First-principles data

- TaRuNiAl (F-43m): LDA (remark: without LO-TO splitting) highest phonon wavenumber at q = 0 (without LO–TO splitting) 301 cm⁻¹
- HfRh6Ga (P4/mmm): PET-OMat-S (machine-learned potential) (remark: without LO-TO splitting) highest phonon wavenumber at q = 0 (without LO–TO splitting) 210 cm⁻¹
- AuAgZnIn (F-43m): PET-OMAD-S (machine-learned potential) (remark: without LO-TO splitting) highest phonon wavenumber at q = 0 (without LO–TO splitting) 137 cm⁻¹
- CrB-type YSi, -0.8% [100] uniaxial strain: HSE06 (remark: without LO-TO splitting) highest phonon wavenumber at q = 0 (without LO–TO splitting) 348 cm⁻¹
- PbGe3Si (Imm2): r²SCAN (remark: without LO-TO splitting) highest phonon wavenumber at q = 0 (without LO–TO splitting) 420 cm⁻¹
- orthorhombic SnS (Pnma): HISS (remark: without LO-TO splitting) highest phonon wavenumber at q = 0 (without LO–TO splitting) 311 cm⁻¹
- Sr2LuWO6 (C2/m), shear strain of +6.75% between the [100] and [010] directions: PET-OMAD-S (machine-learned potential) (remark: without LO-TO splitting) highest phonon wavenumber at q = 0 (without LO–TO splitting) 763 cm⁻¹
- MgB2SiO6 (R-3): PBEsol (remark: without LO-TO splitting) highest phonon wavenumber at q = 0 (without LO–TO splitting) 1250 cm⁻¹
- SiBr3 (R-3), at 4 GPa: PBEsol+D3 (remark: without LO-TO splitting) highest phonon wavenumber at q = 0 (without LO–TO splitting) 586 cm⁻¹
- Sr2AgO2I (R-3m), constrained to the Sr2AgO2Br lattice: PBEsol (remark: without LO-TO splitting) highest phonon wavenumber at q = 0 (without LO–TO splitting) 572 cm⁻¹
- SnS2 (R-3m): optB88-vdW (remark: without LO-TO splitting) highest phonon wavenumber at q = 0 (without LO–TO splitting) 332 cm⁻¹ [experiment: SnS2 (P-3m1): highest zone-centre phonon = 339 cm⁻¹ (single crystal, room-temperature far-infrared reflectivity)]
- TiNi4Ga (F-43m): PBEsol (remark: without LO-TO splitting) highest phonon wavenumber at q = 0 (without LO–TO splitting) 436 cm⁻¹
- Cu3Au-type Ni3In, +2.4% [001] uniaxial strain: PBEsol (remark: without LO-TO splitting) highest phonon wavenumber at q = 0 (without LO–TO splitting) 257 cm⁻¹
- WVS2Se2 (P3m1): rVV10 (remark: without LO-TO splitting) highest phonon wavenumber at q = 0 (without LO–TO splitting) 389 cm⁻¹
- K2WO2F4 (C2/m): r²SCAN+D3(BJ) (remark: without LO-TO splitting) highest phonon wavenumber at q = 0 (without LO–TO splitting) 878 cm⁻¹
- SrCuIrGe2 (I-4m2): PET-OMat-S (machine-learned potential) (remark: without LO-TO splitting) highest phonon wavenumber at q = 0 (without LO–TO splitting) 215 cm⁻¹